DFT results

Mo3Cu (Cmmm) | LDA | DOS near EF (about ±0.2 eV) 0.582 states/eV per atom | average band velocity magnitude at EF 6.314 10⁵ m/s
FeGaGe (F-43m) | LDA | DOS near EF (about ±0.2 eV) 0.807 states/eV per atom | average band velocity magnitude at EF 4.375 10⁵ m/s
W2Rh3Zn (P4/mmm) | GGA-PBEsol | DOS near EF (about ±0.2 eV) 0.512 states/eV per atom | shear modulus (VRH average) 135.1 GPa | Hill-averaged Young's modulus 346.5 GPa | elastic stiffness constant C11 514.4 GPa | elastic stiffness constant C12 121.2 GPa | elastic stiffness constant C13 192.5 GPa
VB2 (R-3m), in the unit cell of CrB2 | GGA-PBEsol | DOS near EF (about ±0.2 eV) 0.165 states/eV per atom
Sn2Si3C3 (Pm), +1% biaxial strain in the (100) plane, other dimensions held | rSCAN | DOS near EF (about ±0.2 eV) 0.175 states/eV per atom
BaNi2Cd (R-3m) | GGA-PBEsol | DOS near EF (about ±0.2 eV) 0.654 states/eV per atom | average band velocity magnitude at EF 4.584 10⁵ m/s | shear modulus (VRH average) 22.85 GPa | Hill-averaged Young's modulus 60.92 GPa | elastic stiffness constant C11 132.4 GPa | elastic stiffness constant C12 74.37 GPa
SrPt2Au3 (P6/mmm) | LDA | DOS near EF (about ±0.2 eV) 0.449 states/eV per atom
La3Zn (P4/mmm) | r2SCAN+D4 | DOS near EF (about ±0.2 eV) 1.174 states/eV per atom | average band velocity magnitude at EF 3.586 10⁵ m/s
PtCu (Pm-3m) | LDA | DOS near EF (about ±0.2 eV) 1.225 states/eV per atom | average band velocity magnitude at EF 3.065 10⁵ m/s
ZrVGa (I4/mmm) | HSE | DOS near EF (about ±0.2 eV) 0.704 states/eV per atom | shear modulus (VRH average) 72.93 GPa | Hill-averaged Young's modulus 187.3 GPa | elastic stiffness constant C11 185.9 GPa | elastic stiffness constant C12 150.2 GPa | elastic stiffness constant C13 88.84 GPa
TiSn2Se6 (C2/m), (001)-plane biaxial strain: -3% | MS1 | DOS near EF (about ±0.2 eV) 0.167 states/eV per atom
La3In2Al (P-3m1) | r²SCAN | DOS near EF (about ±0.2 eV) 0.398 states/eV per atom | free-carrier plasma energy averaged over all directions 3.148 eV | ab-plane unscreened plasma frequency 3.135 eV | Drude ħω_p (c-axis component) 3.174 eV | product of resistivity and electron mean free path, averaged over directions 33.20 10⁻¹⁶ Ω m² | (ρλ)_ab 33.30 10⁻¹⁶ Ω m²
PbGe (Cm) | v2-sregTM | DOS near EF (about ±0.2 eV) 0.300 states/eV per atom
BaSi2 (P6/mmm) | LDA | DOS near EF (about ±0.2 eV) 0.576 states/eV per atom | average band velocity magnitude at EF 5.677 10⁵ m/s
NiGe (P4/nmm), -4.5% biaxial (110) strain at constant perpendicular cell length | HSE | DOS near EF (about ±0.2 eV) 0.215 states/eV per atom | average band velocity magnitude at EF 8.069 10⁵ m/s | strain-induced change in total energy 80.87 meV atom⁻¹ | average in-plane stress (tensile positive) -25.68 GPa
CaInGa2 (Cmcm) | WC | DOS near EF (about ±0.2 eV) 0.418 states/eV per atom
TiNb2 (Fd-3m) | vdW-DF3-opt1 | DOS near EF (about ±0.2 eV) 2.093 states/eV per atom
ordered V3W0.5Mo0.5 (Amm2) | GGA-PBEsol | DOS near EF (about ±0.2 eV) 1.317 states/eV per atom | shear modulus (VRH average) 50.72 GPa | Hill-averaged Young's modulus 141.4 GPa | Poisson's ratio νH in the Hill approximation 0.394 | longitudinal wave velocity of the polycrystalline aggregate 5.684 km s⁻¹ | speed of sound (shear waves, polycrystal) 2.378 km s⁻¹
Mg2YNi2 (I4/mmm) | HSE | DOS near EF (about ±0.2 eV) 0.464 states/eV per atom | shear modulus (VRH average) 16.32 GPa | Hill-averaged Young's modulus 45.61 GPa | elastic stiffness constant C11 89.41 GPa | elastic stiffness constant C12 69.37 GPa | elastic stiffness constant C13 58.79 GPa
Ti3Sn (Pm-3m), under uniaxial strain of -0.5% in the [111] direction | WC | DOS near EF (about ±0.2 eV) 1.496 states/eV per atom
ScRh2Ni (P4/mmm) | PBEsol+SOC | DOS near EF (about ±0.2 eV) 1.102 states/eV per atom
TiAu3In2 (P4/mmm) | PBEsol+SOC | DOS near EF (about ±0.2 eV) 0.486 states/eV per atom | highest spin moment of any atom 0.614 Bohr magnetons | highest atom-resolved orbital moment mL in absolute value 0.047 Bohr magnetons
η-AuSn4 (Ccce), +1.6% biaxial strain in the (001) plane, other dimensions held | HSE03+SOC | DOS near EF (about ±0.2 eV) 0.426 states/eV per atom | strain-induced change in total energy 5.401 meV atom⁻¹ | average in-plane stress (tensile positive) 1.967 GPa
BaAs3 (C2/m), (001)-plane biaxial strain: +1.6% | LDA | DOS near EF (about ±0.2 eV) 0.116 states/eV per atom
Ca3PN3 (P4/mmm), on the lattice of Ca3BN3 | GGA-PBEsol | DOS near EF (about ±0.2 eV) 0.453 states/eV per atom
Hf2SnSb3 (P-4m2), (100)-plane biaxial strain: +0.75% | HSE | DOS near EF (about ±0.2 eV) 0.334 states/eV per atom | strain-induced change in total energy 1.440 meV atom⁻¹ | average in-plane stress (tensile positive) 1.206 GPa
TiCu3 (Fm-3m), on the lattice of VCu3 | GGA-PBEsol | DOS near EF (about ±0.2 eV) 0.673 states/eV per atom | average band velocity magnitude at EF 3.458 10⁵ m/s
BaMnGe (P4/nmm), -1% biaxial strain in the (100) plane | r2SCAN+rVV10 | DOS near EF (about ±0.2 eV) 0.566 states/eV per atom | degree of spin polarisation around EF 0.26 % | highest spin moment of any atom 4.107 Bohr magnetons | strain-induced change in total energy 1.044 meV atom⁻¹ | average in-plane stress (tensile positive) -0.560 GPa [experiment: unstrained BaMnGe (P4/nmm): ordered moment 3.7 μB (powder, for Mn, neutron diffraction)]
SrIr2Zn (R-3m) | vdW-DF-cx | DOS near EF (about ±0.2 eV) 0.820 states/eV per atom | average band velocity magnitude at EF 2.533 10⁵ m/s
D022 VPd3 (I4/mmm), +1.5% shear strain between [100] and [001] | r2SCAN+rVV10 | DOS near EF (about ±0.2 eV) 0.809 states/eV per atom | average band velocity magnitude at EF 3.340 10⁵ m/s | degree of spin polarisation around EF 43.26 % | highest spin moment of any atom 1.445 Bohr magnetons
Pb2HgSeTe2 (Imm2) | optB88-vdW | DOS near EF (about ±0.2 eV) 0.355 states/eV per atom
MoRu3 (Pmm2) | r²SCAN | DOS near EF (about ±0.2 eV) 0.878 states/eV per atom | average band velocity magnitude at EF 4.658 10⁵ m/s | free-carrier plasma energy averaged over all directions 6.846 eV | product of resistivity and electron mean free path, averaged over directions 5.958 10⁻¹⁶ Ω m² | energy relative to the P63/mmc phase 39.45 meV atom⁻¹